Calculated properties

Experiment gives Pr2Co2Al (Immm) a volume of 20.26 Å³/atom (diffraction).
Q: What does DFT-r2SCAN give for the Pr-Co-Al compound Pr2Co2Al (Immm)?
A: The volume is 21.0 Å³ per atom.